compound & space group & measured & method & result \\
\hline
Sc2OS2 & C2/m & - & r2SCAN & volume 18.4 Å³/atom \\
α-lithium gallate & R-3m & - & r2SCAN & net magnetic moment 0.00 μB/atom \\
orthorhombic Ti$_{4}$CN$_{2}$ & Cmcm & - & r2SCAN & shear modulus 155 GPa; Young's modulus 384 GPa \\
orthorhombic Li$_{3}$CrO$_{4}$ (lithium chromate(V)) & Pmn2$_{1}$ & - & r2SCAN+U & largest atomic moment 0.79 μB; magnetisation 0.14 T; lead of parallel spins over the best other order 1 meV per magnetic atom \\
tetragonal rubidium nickel oxide (Rb$_{2}$NiO$_{2}$) & I4/mmm & volume = 22.82 Å³/atom (diffraction) & r2SCAN+U & volume 22.6 Å³/atom \\
cubic MgZnSn intermetallic & F-43m & - & HSE06 & theoretical band gap 0.00 eV \\
InAl3N4 & Cm & - & HSE06 & theoretical band gap 3.50 eV \\
rock-salt rubidium fluoride & Fm-3m & density = 3.86 g/cm³ (halite type), cohesive energy = 3.7 eV per atom (from formation heats) & r2SCAN & density 3.88 g/cm³; cohesive energy 3.68 eV/atom \\